Computed values

VPt3 intermetallic (Pm-3m, No. 221), +1% isotropic strain within the (001) plane; LDA (VWN); net magnetic moment: 0.32 μB/atom; vs observed: unstrained VPt3 (Pm-3m): saturation moment per atom = 0.025 μB (4.2 K, high-field magnetization to 150 kOe)
tungsten molybdenum oxide (WMoO5) (Pmma, No. 51); PET-MAD-S 1.6 (machine-learned potential) (remark: without LO-TO splitting); highest zone-center phonon frequency: 700 cm-1
Ti3Cu4SiGe (P-6, No. 174), lattice fixed to that of Hf3Cu4SiGe; r2SCAN; density of states within about 0.2 eV of the Fermi level: 0.488 states/eV per atom
nickel selenide (NiSe2) (P-3m1, No. 164); LDA; volume: 16.7 Å³/atom; vs observed: NiSe2 (Pa-3): volume = 17.67 Å³/atom (diffraction)
TiNiAl6 intermetallic (C2, No. 5); HSE06 (remark: doubtful: it includes the strain energy of another functional's geometry); formation energy: -0.32 eV/atom
CrRuIrGa (R3m), +1% uniaxial strain along [1-100]; r2SCAN; energy relative to the unstrained cell: 1.545 meV/atom; uniaxial stress, positive in tension: 3.622 GPa
high-pressure clinoenstatite (MgSiO3), +1% isotropic strain within the (100) plane; PBEsol; onset of strong absorption (10 per μm): 6.280 eV; reflectance at 589 nm: 7.461 %; refractive index at 589 nm: 1.752; extinction coefficient at 589 nm: 0.000; refractive index at 193 nm: 2.023; extinction coefficient at 193 nm: 0.162; vs observed: unstrained MgSiO3 (clinoenstatite): refractive index = 1.66 (at 589 nm, single listed index)
Cd3SbCl3 (Pm, No. 6); r2SCAN; hole mass (harmonic mean over directions): 0.268 m_e; shear modulus (Hill average): 6.61 GPa; Young's modulus (Hill average): 17.31 GPa; Poisson's ratio (Hill average): 0.309; longitudinal speed of sound in a polycrystal: 2.440 km/s
BaCrF6 (R-3m), no spin; PBEsol; density of states within about 0.4 eV of the Fermi level: 1.034 states/eV per atom; energy relative to the ferromagnetic start: 925.2 meV per Cr atom
FeNi intermetallic (Pmma, No. 51); PBEsol; calculated band gap: 0.00 eV
cesium silver zinc selenide (CsAgZnSe2) (Cmme, No. 67); vdW-DF3-opt1; calculated band gap: 1.70 eV
C8H8N2O2 (C2/c, No. 15); rVV10; lowest optical phonon at the zone centre (negative if imaginary): 65.98 cm⁻¹
Hg2Pt2Ga intermetallic (P4/mbm, No. 127); PBEsol; formation energy: -0.18 eV/atom
SrMoTeO6 (P312, No. 149); MS-PBEl; calculated band gap: 1.22 eV
beta-CsPbBr3, -3% strain applied along the [001] axis; LDA (remark: doubtful: the result may have an error that comes from the set-up or the analysis); mean electron effective mass: 0.25 m_e
cadmium zinc mercury oxide (Cd3ZnHg2O6) (C2/c, No. 15); r²SCANh (remark: doubtful: it includes the strain energy of another functional's geometry); energy relative to the C2/m order with 67% unlike pairs: 1.946 meV/atom